Computed values

At the GGA-PBEsol level, Li5PS4Cl2 (Amm2, No. 38) (under uniaxial strain of -1.5% in the [010] direction) shows a first-shell P bond distance (max.) of 2.056 Å and a mean transverse normal strain of 0.445 %.
According to SCAN, HfLi2K2Te4 (C2/m, No. 12) has an average volume per atom of 29.9 A^3/atom.
At the r²SCAN level, HgAgCr4Se8 (F-43m, No. 216) shows a net spin moment of 0.81 μB per atom.
According to MN15-L, Bi2SnZn (P4/mmm, No. 123) (remark: doubtful) has a density of states within about 0.2 eV of the Fermi energy of 0.544 states/eV per atom and a mean magnitude of the group velocity on the Fermi surface of 9.098 10⁵ m/s.
At the PET-OMat-S+D3(BJ) (machine-learned potential) level, PbCd3S4 (Pm) (+2.25% biaxial strain in the (001) plane, other dimensions held) shows an E_strain of 8.799 meV per atom and a mean in-plane stress (negative in compression) of 2.186 GPa.
According to MACE-MPA-0 (machine-learned potential), Ru2NiAl2 (I4mm) has an average volume per atom of 13.0 A^3/atom.
According to HSE, CsY5S8 (C2/m) has a calculated E_g^dir of 3.280 eV.
According to GGA-PBEsol, Pu (Fddd, No. 70) (+1.2% biaxial strain parallel to (010)) has an average volume per atom of 17.0 A^3/atom. When unstrained Pu (P21/m) is measured, the volume is 20.03 Å³/atom (diffraction).
According to r²SCAN, GaSe (P63/mmc, No. 194) has an enthalpy of formation of -0.33 eV per atom. Experiment gives GaSe (phase not stated) a formation enthalpy of -146.4 kJ/mol (298 K).
According to HISS, Ag4Ca3Sr (P3m1, No. 156) (using the SrCa3Cu4 cell parameters) has a calculated band gap of 0.00 eV.
According to evGW0@r2SCAN, CuAu-ordered CuInS2 (P-4m2) (+1.6% biaxial strain in the (001) plane) has an optical absorption threshold at 10 per micron of 1.995 eV, an optical reflectivity at a wavelength of 589 nm of 25.99 %, an index of refraction at 589 nm of 2.947, an imaginary part of the refractive index at 589 nm of 0.590, an index of refraction at 193 nm of 2.295 and an imaginary part of the refractive index at 193 nm of 1.905. Experiment gives unstrained CuInS2 (chalcopyrite, I-42d) a refractive index of 2.6.
According to GGA-PBEsol, PbZnCu4 (P-1, No. 2) (using the Cu4ZnGe cell parameters) (remark: doubtful: it relaxed to a cell whose proportions differ from the given one's by over 8%) has a calculated band gap of 0.00 eV.